With PBE0@PBE, we obtain for K2SeBr6 in Fm-3m (-0.5% isotropic strain within the (001) plane) a calculated E_gap of 3.1 eV.
With HSE06@PBE, we obtain for Bi2InTlF8 in Cm (-0.5% [100] uniaxial strain) a calculated E_gap of 4.2 eV.
With PBEsol, we obtain for Ni2Pt3IrFe2 in Pmmm a calculated E_gap of 0.0 eV.
With LAK, we obtain for Ge5Si3 in R3m a calculated E_gap of 1.1 eV.
Calculations on B4N2PAs in Imm2 with r²SCAN+D3(BJ) yield a calculated E_gap of 0.0 eV.
With HSEsol, we obtain for ZrTi3O8 in Cm (+2.4% biaxial strain in the (100) plane) a calculated E_gap of 4.2 eV.
With HSE06@PBE, we obtain for K2GeF6 in P-3m1 (+1.5% uniaxial strain along [0001]) a calculated E_gap of 8.4 eV.
Calculations on Cr2F5 in C2/c with PBE yield a calculated E_gap of 0.3 eV.
With MS2, we obtain for GaInCu2O4 in P-3m1 (+2% isotropic strain within the (10-10) plane) (remark: doubtful: the gap is so narrow that the bands may be crossed or inverted) a calculated E_gap of 0.1 eV.
Calculations on Y2Tl2S3O in Pm (+1% isotropic strain within the (001) plane) with PBE yield a calculated E_gap of 1.4 eV.
Calculations on half-Heusler BiNiY with GW (G0W0 from PBE) yield a calculated E_gap of 0.8 eV.
With AM05, we obtain for Fe4P in P-43m a calculated E_gap of 0.0 eV.
With PBE0, we obtain for PbSiC2 in P3m1 a calculated E_gap of 1.8 eV.
With HSE06, we obtain for PbCsClI2 in Pmmm a calculated E_gap of 3.1 eV.
With GW (G0W0 from PBE), we obtain for 1T-HfSe2 in P-3m1 a calculated E_gap of 1.0 eV. In the lab, it shows a band gap of 1.13 eV.
With PBE+D3, we obtain for Li5BiO in F-43m a calculated E_gap of 0.2 eV.
Calculations on GaIn3As4 in R3m (+0.8% isotropic strain within the (0001) plane) with HSE06 yield a calculated E_gap of 0.3 eV. Experiment gives unstrained In0.75Ga0.25As (alloy, F-43m) a band gap of 0.57 eV (12 K, band-to-band photoluminescence peak).
Calculations on NbTiCl6 in Fm-3m (pressure: 4 GPa) with PBEsol yield a calculated E_gap of 0.0 eV.
Calculations on ZnSiN2 in P3m1 with vdW-DF-cx yield a calculated E_gap of 0.7 eV.
Calculations on 15R-SiC in R3m with HSE06 yield a calculated E_gap of 2.9 eV. When it is measured, the band gap is 3.0 eV (15R, indirect).
Calculations on ZnCdSeTe in P3m1 (+2.4% [11-20] uniaxial strain, lateral dimensions fixed) with PBE yield a calculated E_gap of 0.0 eV.
With r²SCAN+rVV10, we obtain for wurtzite CdTe in P6_3mc (+3% biaxial strain in (0001), no Poisson relaxation) a calculated E_gap of 0.9 eV. Measurements on CdTe (P63mc) find a band gap of 1.47 eV (film, UV-Vis absorption).
With PBE, we obtain for HfZrCa2O6 in Fm-3m a calculated E_gap of 3.5 eV.
With HSE06, we obtain for Ga2TeSe in P-6m2 (pressure: 1 GPa) a calculated E_gap of 0.9 eV. Experimentally, GaTe0.5Se0.5 (alloy, monoclinic, C2/m) has a band gap of 1.8 eV (nanostructure, photoluminescence).
Calculations on Ti2Sc2O7 in C2/m (+1.5% [100] uniaxial strain) with GW (G0W0 from PBE) yield a calculated E_gap of 5.8 eV.
Calculations on Ga4ZnMgO8 in F-43m with PBE0@PBE yield a calculated E_gap of 5.4 eV. Measurements on Zn0.5Mg0.5Ga2O4 (alloy, spinel, Fd-3m) find a band gap of 4.75 eV (single crystal).
With PBE0@PBE, we obtain for Zn3Cd3SeTe5 in Cm a calculated E_gap of 1.8 eV.
With HSE06, we obtain for Ag2S in Cmcm (-1.5% isotropic strain within the (001) plane) a calculated E_gap of 2.3 eV. In the lab, unstrained Ag2S (P21/c) shows a band gap of 1.1 eV.
With HSE06, we obtain for PbCsI3 in Pm-3m (cell parameters taken from CsPbBr3) a calculated E_gap of 1.1 eV.
With LDA, we obtain for In2TeS in Fmmm (+1.6% isotropic strain within the (001) plane) a calculated E_gap of 0.0 eV.
Calculations on AlGa3As4 in Cm (+3% [001] uniaxial strain) with HSE06@PBE yield a calculated E_gap of 1.3 eV. Measurements on Ga0.75Al0.25As (alloy, F-43m) find a band gap of 1.81 eV (film, 300 K, direct, reflectivity).
With GW (G0W0 from PBE), we obtain for ScYLa2O6 in Amm2 a calculated E_gap of 4.8 eV.